{"formula": "CdGe2SiTe5", "sg": "P3m1", "case": "biaxial ε_∥ = -2.4%, (0001) plane", "xc": "LDA", "volume [Å³ per atom]": 26}
{"formula": "O4SiTi", "sg": "P-6m2", "xc": "PET-OMat-S (machine-learned potential)", "volume [Å³ per atom]": 21}
{"formula": "Li2ZnSnS4", "sg": "I-42m", "case": "-0.75% uniaxial strain along [100]", "xc": "PBE", "volume [Å³ per atom]": 22}
{"formula": "GeHf2O6", "sg": "C222", "case": "+0.5% biaxial strain in the (100) plane", "xc": "PBEsol", "volume [Å³ per atom]": 22}
{"formula": "Pt3Fe", "sg": "C2/m", "xc": "PET-OMat-S (machine-learned potential)", "remark": "not the ground state", "volume [Å³ per atom]": 14, "lab value": "Pt3Fe (Pm-3m): volume = 14.42 Å³/atom (diffraction)"}
{"formula": "SrCd2S3", "sg": "Cmmm", "xc": "PBE+D3", "volume [Å³ per atom]": 26}
{"formula": "GeSi2Sn", "sg": "P3m1", "xc": "rVV10", "volume [Å³ per atom]": 25}
{"formula": "STeW", "sg": "R3m", "case": "biaxial ε_∥ = +1%, (0001) plane", "xc": "optB88-vdW", "volume [Å³ per atom]": 23}
{"formula": "F3LiMg", "sg": "Pm-3m", "xc": "PBE", "volume [Å³ per atom]": 12}
{"formula": "CdKSb", "sg": "P6_3mc", "xc": "LDA", "volume [Å³ per atom]": 37}
{"formula": "Co4FePt3", "sg": "I4/mmm", "xc": "PBEsol", "volume [Å³ per atom]": 12}
{"formula": "IrRu5", "sg": "P-6m2", "xc": "PBEsol", "volume [Å³ per atom]": 13}
{"formula": "CuHg3", "sg": "Pm-3m", "xc": "PBEsol", "volume [Å³ per atom]": 19}
{"formula": "tetragonal perovskite O3PbTi", "xc": "PBE", "volume [Å³ per atom]": 14, "lab value": "volume = 12.62 Å³/atom (298 K, diffraction)"}
{"formula": "Cd2ZnS2Se", "sg": "P3m1", "xc": "SevenNet-0 (machine-learned potential)", "volume [Å³ per atom]": 25}
{"formula": "CoMnNi2", "sg": "Pmmm", "xc": "CHGNet 0.3.0 (machine-learned potential)", "volume [Å³ per atom]": 11}
{"formula": "AuPdSn8", "sg": "C222", "case": "biaxial ε_∥ = -2%, (001) plane", "xc": "PBE", "volume [Å³ per atom]": 25}
{"formula": "Ca", "sg": "I4/mmm", "xc": "PET-MAD-S 1.6 (machine-learned potential)", "remark": "doubtful", "volume [Å³ per atom]": 43, "lab value": "Ca (Fm-3m): volume = 43.34 Å³/atom (diffraction)"}
{"formula": "Ga2LiRh", "sg": "Fm-3m", "xc": "PBE", "volume [Å³ per atom]": 14, "lab value": "volume = 13.55 Å³/atom (diffraction)"}
{"formula": "Al4B4N7Sb", "sg": "Pmm2", "xc": "rev-vdW-DF2", "volume [Å³ per atom]": 13}
{"formula": "Si2TiV", "sg": "Cmmm", "case": "-1.5% uniaxial deformation along [001]", "xc": "MACE-MPA-0 (machine-learned potential)", "volume [Å³ per atom]": 14}
{"formula": "Al6As5GaSb2", "sg": "R3m", "xc": "PET-MAD-S 1.6 (machine-learned potential)", "volume [Å³ per atom]": 25}
{"formula": "D022 NbNi3", "xc": "PBE", "volume [Å³ per atom]": 12, "lab value": "volume = 12.14 Å³/atom (diffraction)"}
{"formula": "Hf2Zr2C3N", "sg": "R-3m", "case": "+1.2% biaxial strain in the (0001) plane", "xc": "PET-OMat-S (machine-learned potential)", "volume [Å³ per atom]": 13}